Computed values

Crystal, Space group, Case, Theory, Remark, Theoretical E_gap [eV], measured
IrRu(11-20) surface, P-6m2, slab thickness = 9.6 Å, DFT-PBE, -, 0.00, -
AlTi2N(11-20) surface, P6_3/mmc, slab thickness = 7.4 Å, DFT-PBEsol, -, 0.00, "bulk AlTi2N (MAX phase, P63/mmc): band gap 0 eV (a metal, no gap)"
Sb3GaSe4Te2, Cm, "freestanding sheet, 2-layer", DFT (LDA), doubtful: the gap is so narrow that the bands may be crossed or inverted, 0.12, -
indium monotelluride (InTe), P-6m2, "freestanding sheet, 2-layer", SCAN, -, 1.25, "InTe (P63/mmc): band gap 1.8 eV (film, 2 layers, scanning tunnelling spectroscopy)"